DFT results

CaVF5 in C2/c, O substituting for F (site 3 of 3), 1 in 20
functional: HISS
calculated largest energy gap near the Fermi level: 5.008 eV
calculated HOMO-LUMO gap: 5.008 eV
M_tot per cell: 7 Bohr magnetons
largest atomic spin magnetic moment: 1.639 Bohr magnetons

CuAu-ordered InCuS2, Se atom occupying an In lattice site, 1 out of 8
functional: hybrid DFT (HSE06)
calculated largest energy gap near the Fermi level: 0.788 eV
calculated HOMO-LUMO gap: 0.357 eV
M_tot per cell: 1 Bohr magnetons
largest atomic spin magnetic moment: 0.284 Bohr magnetons
experiment: undoped InCuS2 (chalcopyrite, I-42d): band gap 1.53 eV (single crystal, 300 K, spectroscopic ellipsometry)

Al7P3As4 in P1
functional: DFT (r2SCAN)
calculated largest energy gap near the Fermi level: 1.758 eV
calculated HOMO-LUMO gap: 1.758 eV

hexagonal LaBr3, Cl atom occupying a Br lattice site, 1 out of 18
functional: GW (G₀W₀@r²SCAN)
calculated largest energy gap near the Fermi level: 5.937 eV
calculated HOMO-LUMO gap: 5.937 eV
experiment: undoped LaBr3 (P63/m): optical gap 5.4 eV (10 K, synchrotron luminescence excitation spectra)

YLiPo2 in R-3m, neutral Li vacancy defect, supercell of 28 atoms
functional: DFT-LDA
calculated largest energy gap near the Fermi level: 0.676 eV
calculated HOMO-LUMO gap: 0.000 eV

Fr2Tl3I5 in C2/m
functional: hybrid DFT (HSE06)
calculated largest energy gap near the Fermi level: 3.560 eV
calculated HOMO-LUMO gap: 3.560 eV

ScSr2O3F in P4/nmm, neutral Sr vacancy defect (5-fold site), supercell of 28 atoms
functional: hybrid DFT (HSE06)
remark: doubtful: the run may have ended in a false, metastable or unconverged electronic or spin state
calculated largest energy gap near the Fermi level: 4.198 eV
calculated HOMO-LUMO gap: 0.000 eV
largest atomic spin magnetic moment: 0.340 Bohr magnetons
experiment: undoped ScSr2O3F (K2MgF4-type layered perovskite, I4/mmm): band gap 5.38 eV (powder, diffuse reflectance spectroscopy)

Be2BO3F in R-3c
functional: r²SCAN+D3(BJ)
calculated largest energy gap near the Fermi level: 6.888 eV
calculated HOMO-LUMO gap: 6.888 eV

β-Si3N4
functional: r²SCANh
calculated largest energy gap near the Fermi level: 5.806 eV
calculated HOMO-LUMO gap: 5.806 eV
experiment: Si3N4 (amorphous): band gap 5.0 eV (298 K)

Sc2S2BrI, neutral Sc vacancy defect (next to 2 I and 4 S) in a sheet, supercell of 36 atoms
functional: r²SCAN+D3(BJ)
calculated largest energy gap near the Fermi level: 1.454 eV
calculated HOMO-LUMO gap: 0.000 eV

Fe2P2O7 in C2/m
functional: r²SCAN+rVV10
remark: doubtful: the run may have ended in a false, metastable or unconverged electronic or spin state
calculated largest energy gap near the Fermi level: 1.235 eV
calculated HOMO-LUMO gap: 0.378 eV

Sn2Be2PAs3 in C2
functional: hybrid DFT (HSE06)
calculated largest energy gap near the Fermi level: 1.359 eV
calculated HOMO-LUMO gap: 1.359 eV

MoWAs2Br2 in P3m1, neutral Mo-on-W antisite defect, supercell of 24 atoms
functional: DSH
calculated largest energy gap near the Fermi level: 0.934 eV
calculated HOMO-LUMO gap: 0.934 eV

AuLaBaTe3 in Cmcm
functional: optB88-vdW
calculated largest energy gap near the Fermi level: 0.927 eV
calculated HOMO-LUMO gap: 0.927 eV

Cd2SnO4 in Pbam, V substituting for Sn, 1 in 4
functional: hybrid DFT (HSE06)
calculated largest energy gap near the Fermi level: 2.055 eV
calculated HOMO-LUMO gap: 2.055 eV
M_tot per cell: 1 Bohr magnetons
largest atomic spin magnetic moment: 0.861 Bohr magnetons

Ga2Te5 in I4/m, Pd atom occupying a Te lattice site (4-fold site), 1 out of 20
functional: hybrid DFT (HSE06)
calculated largest energy gap near the Fermi level: 1.580 eV
calculated HOMO-LUMO gap: 1.580 eV
experiment: Ga2Te5 (I4/m): smallest direct gap 1.36 eV (film, optical absorption corrected for scattering)

SrPS3 in P2_1/c, Sb atom occupying a S lattice site (site 1 of 3), 1 out of 24
functional: hybrid DFT (HSE06)
calculated largest energy gap near the Fermi level: 1.661 eV
calculated HOMO-LUMO gap: 1.273 eV
M_tot per cell: 1 Bohr magnetons

WCoMg2O6 in R3
functional: PBEsol+U
remark: doubtful
calculated largest energy gap near the Fermi level: 1.490 eV

stannite Cu2ZnSiTe4 in I-42m, Ti substituting for Zn, 1 in 5
functional: r²SCAN0
remark: doubtful
calculated largest energy gap near the Fermi level: 1.997 eV
calculated HOMO-LUMO gap: 1.997 eV
experiment: undoped Cu2ZnSiTe4 (stannite, I-42m): band gap 1.47 eV (300 K, direct)

stannite SnCoCu2Se4, Pb atom occupying a Cu lattice site, 1 out of 8
functional: HSE12s
calculated largest energy gap near the Fermi level: 0.286 eV
calculated HOMO-LUMO gap: 0.000 eV

HfSeHBr, neutral Se vacancy defect in a sheet, supercell of 36 atoms
functional: DFT (PBEsol)
remark: doubtful
calculated largest energy gap near the Fermi level: 0.981 eV

HfPbTl2Se4 in C2/c, neutral Pb vacancy defect, supercell of 32 atoms
functional: DFT (PBEsol)
calculated largest energy gap near the Fermi level: 0.498 eV
calculated HOMO-LUMO gap: 0.000 eV

vacancy-ordered double perovskite TiRb2Br6
functional: N12
calculated largest energy gap near the Fermi level: 1.389 eV
calculated HOMO-LUMO gap: 1.389 eV

Zn3Mg4O7 in R3, neutral O vacancy defect (site 1 of 3), supercell of 28 atoms
functional: DSH
calculated largest energy gap near the Fermi level: 4.479 eV
calculated HOMO-LUMO gap: 4.479 eV

Cs2PoI6 in Fm-3m
functional: DFT (r2SCAN)
calculated largest energy gap near the Fermi level: 1.814 eV
calculated HOMO-LUMO gap: 1.814 eV

NbInO4 in P2/c, Ga atom occupying a Nb lattice site, 1 out of 4
functional: DFT (PBEsol)
calculated largest energy gap near the Fermi level: 3.126 eV
calculated HOMO-LUMO gap: 0.000 eV

Sn2TiO4 in P42/mbc, As substituting for Sn, 1 in 8
functional: HISS
remark: doubtful
calculated largest energy gap near the Fermi level: 0.648 eV
M_tot per cell: 1 Bohr magnetons
experiment: Sn2TiO4 (P42/mbc): optical gap 1.5 eV (roughly, the onset of the photovoltage, at an unstated temperature, by surface photovoltage spectroscopy, on a powder)

Ag3PSe4 in Pmn2_1, Bi atom occupying an Ag lattice site (site 2 of 2), 1 out of 12
functional: hybrid DFT (HSE06)
calculated largest energy gap near the Fermi level: 1.435 eV
calculated HOMO-LUMO gap: 1.435 eV

AgLaCa2F8 in I4/mmm
functional: hybrid DFT (HSE06)
calculated largest energy gap near the Fermi level: 5.553 eV
calculated HOMO-LUMO gap: 5.553 eV

Al3GaN4 in P-4m2, Zn atom occupying an Al lattice site (site 2 of 2), 1 out of 24
functional: hybrid DFT (HSE06)
calculated largest energy gap near the Fermi level: 3.815 eV
calculated HOMO-LUMO gap: 0.199 eV
M_tot per cell: 1 Bohr magnetons
largest atomic spin magnetic moment: 0.163 Bohr magnetons
experiment: Al3GaN4 (alloy, P63mc): band gap 5.2 eV (film, doped, 295 K, photoluminescence)

InBi3S6 in Cmc2_1, neutral Bi-on-In antisite defect, supercell of 40 atoms
functional: DFT (r2SCAN)
calculated largest energy gap near the Fermi level: 1.465 eV
calculated HOMO-LUMO gap: 1.465 eV

In2Si2O7 in C2/m, Pb atom occupying an In lattice site, 1 out of 6
functional: evGW0@r²SCAN
calculated largest energy gap near the Fermi level: 2.464 eV
calculated HOMO-LUMO gap: 1.955 eV